formula & symmetry & system & functional & result & lab value \\
\hline
YAgCdP2 & P3m1 & gap: HSE06, wavelength: 589, thickness: 500 & r²SCAN with independent particles and HSE06's gap, at long wavelengths & static refractive index in the independent-particle approximation 3.57; long-wavelength birefringence in the independent-particle approximation 0.054 & - \\
cubic K2SiF6 & Fm-3m & - & r2SCAN & static k value 5.0 & - \\
YAgS2 & R3m & - & r2SCAN & volume per atom 23.7 Å3/atom & - \\
LiScO2 (lithium scandate) & I41/amd & - & Boltzmann equation in r²SCAN & κl,avg at T = 300 K (r²SCAN) 5.6 W/m-K; ratio of maximum to minimum directional lattice thermal conductivity at 300 K from the Boltzmann transport equation with the r2SCAN functional 1.05; lowest principal lattice thermal conductivity at 300 K from the phonon Boltzmann equation with r2SCAN force constants 5.45 W/m-K; mean ratio of phonon line width to phonon frequency at 300 K (DFT-BTE, r2SCAN) 6.2 % & - \\
zinc-blende ZnTe & - & - & r²SCAN+rVV10 & crystal density 5.70 g cm⁻³; formation energy with respect to competing phases -363 meV/atom; atomization energy per atom 2.63 eV atom⁻¹ & density = 5.668 g/cm³ (sphalerite), cohesive energy = 109 kcal/mol, or 2.36 eV per atom (ZnS type, atomization enthalpy at 298 K, thermochemical cycle) \\
CeMgHg2 & Fm-3m & - & PET-OMat, Reuss's bound at 300 K (on a structure that the potential relaxed and DFT didn't) & Reuss bulk modulus at 300 K from a machine-learning interatomic potential 40 GPa & - \\
KScO2 & R-3m & - & r2SCAN & volume per atom 13.7 Å3/atom & - \\
L10 PtCd & - & - & r2SCAN & ΔEf -0.40 eV atom⁻¹ & - \\
Pt5InSi & P4/mmm & - & r2SCAN & modulus of rigidity 75 GPa; elastic modulus (E) 202 GPa & - \\
Sc2Pt3Si2 & Pbam & - & PBEsol & crystal density 11.01 g cm⁻³; total DOS at the Fermi energy 0.17 per eV per atom & - \\
Cs2KYCl6 & Fm-3m & - & r²SCAN+rVV10 & bulk modulus 21 GPa & - \\
TiNBr (titanium nitride bromide) & R-3m & - & r²SCAN+D4 & volume per atom 16.3 Å3/atom & TiNBr (Pmmn): volume = 18.26 Å³/atom (diffraction) \\